Ge$_{3}$N$_{8}$PbSi$_{2}$ (Pm), -3.6% uniaxial strain parallel to [010] by PET-MAD-S 1.6 (machine-learned potential) → strain energy 19.74 meV atom⁻¹, uniaxial stress (tension positive) -14.50 GPa
Al$_{4}$NiPt$_{3}$ (R3), +1% (0001) biaxial strain by PBE → calculated band-gap energy 0.00 eV
GaAlN2 (P3m1), +1% biaxial strain in the (0001) plane by PET-OMat-S (machine-learned potential) → volume 11.4 Å^3/atom
AgBGe (P6$_{3}$/mmc) by PET-OMAD-S (machine-learned potential) → volume 14.9 Å^3/atom
Si$_{2}$TiV (Pmmm) by PBEsol → volume 13.3 Å^3/atom
Ge$_{4}$PbSn (C2) by PBEsol → volume 23.5 Å^3/atom
zinc-blende ZnSe (F-43m), +3% biaxial strain in the (111) plane, other dimensions held by PBE (remark: doubtful) → average high-frequency dielectric constant 7.708, n$_{avg}$ (long-wavelength limit, mean over directions) 2.776 [lab value: unstrained ZnSe (F-43m): refractive index = 2.43 (below the gap); unstrained ZnSe (cubic, F-43m): electronic permittivity = 5.9]
GaInPSb (P3m1), +0.5% (0001) biaxial strain by PBEsol → volume 27.1 Å^3/atom
CoIr2Si6 (P-3m1), on the lattice of CoNi2Si6 by PBEsol → D(E) averaged from about 0.2 eV below to about 0.2 eV above E$_{F}$ 0.275 states/eV per atom
BiNbO$_{6}$Sr$_{2}$ (Amm2) by SevenNet-0+D3(BJ) (machine-learned potential) → wavenumber of the lowest-lying optical phonon at the Brillouin zone centre (negative if imaginary) 29.57 cm^-1
Al7N2P3As2 (Cm) by HSE06@PBE → calculated band-gap energy 1.65 eV
C$_{2}$SiZr (P3m1) by PBE (remark: doubtful) → static ε$_{r}$ 23.0
AsIn$_{2}$Sb (Cm), Cm atomic arrangement by PBEsol → lattice parameter a 7.713 angstrom, unit-cell edge length b 13.39 angstrom, lattice parameter c 7.708 angstrom, density ρ 5.650 g/cc, average distance from each atom to its closest neighbor 2.685 angstrom, β angle of the conventional unit cell 109.2 degrees
MoSe2, sheet by PBEsol → calculated band-gap energy 1.58 eV
Ag$_{4}$In (P$\bar{6}$m2) by PBEsol → lattice parameter a 2.987 angstrom, lattice parameter c 23.17 angstrom, density ρ 10.13 g/cc, average distance from each atom to its closest neighbor 2.876 angstrom, minimum first-shell coordination distance d$_{min}$ of Ag 2.841 angstrom, longest center-to-vertex distance in the Ag coordination polyhedron 2.987 angstrom
As$_{2}$B$_{4}$NP (P$\bar{4}$2m) by GFN1-xTB (tight binding) → volume 10.9 Å^3/atom
NbW2TiC4 (No. 25), P = 5 GPa by LDA → calculated band-gap energy 0.00 eV
MoO$_{6}$W (Pm), +3.6% (001) biaxial strain by PBE0@PBE → calculated E$_{g}$^dir 5.025 eV
B$_{2}$NP (P$\bar{3}$m1) by LDA → D(E) averaged from about 0.2 eV below to about 0.2 eV above E$_{F}$ 0.278 states/eV per atom, mean magnitude of the group velocity on the Fermi surface 9.936 10⁵ m/s
O$_{5}$WZr (I4mm), 5 GPa by LDA → ΔV/V$_{0}$ -3.637 %
WSe3 (P4/nmm) by PBEsol → density ρ 5.232 g/cc, average distance from each atom to its closest neighbor 2.340 angstrom, lattice parameter a 6.631 angstrom, lattice parameter c 6.074 angstrom, avg. 1NN shell distance (Se site) 2.392 angstrom
AuNiSn2 (P-3m1) by SevenNet-0 (machine-learned potential) → heat of formation -0.25 eV/atom
GeSi7C8 (R3m) by GFN1-xTB (tight binding) → hole effective mass m$_{h}$* harmonically averaged over directions 1.002 mₑ
Ta3NbO10 (P4mm) by TPSS → calculated E$_{g}$^dir 1.383 eV
TaNbW2Se8 (Pmm2), +1.6% biaxial strain in the (010) plane by rev-vdW-DF2 → volume 21.9 Å^3/atom
Hf$_{2}$NaO$_{6}$Sc (I$\bar{4}$2m) by PBE (remark: doubtful) → electron effective mass m* 4.65 mₑ
Co$_{3}$NiSi$_{8}$ (Pm$\bar{3}$m), 12 GPa by r²SCAN → D(E) averaged from about 0.4 eV below to about 0.4 eV above E$_{F}$ 0.262 states/eV per atom
cotunnite (lead(II) chloride), +1.5% (010) biaxial strain by r²SCAN (remark: doubtful) → electron effective mass m* 0.90 mₑ
delta-TiH2 (Fm-3m), at 3 GPa by LDA → calculated band-gap energy 0.00 eV [lab value: TiH2 (Fm-3m) at ambient pressure: band gap = 0 eV (metallic, no gap)]
GaLa$_{2}$O$_{6}$Ru (P4/mmm), 3 GPa by PBEsol → volume 11.7 Å^3/atom
F$_{2}$MgN$_{2}$Sc$_{2}$ (F$\bar{4}$3m) by PBE → electron effective mass m* 0.47 mₑ
C$_{2}$SiW (P3m1), +1% (0001) biaxial strain by PBEsol → calculated band-gap energy 0.00 eV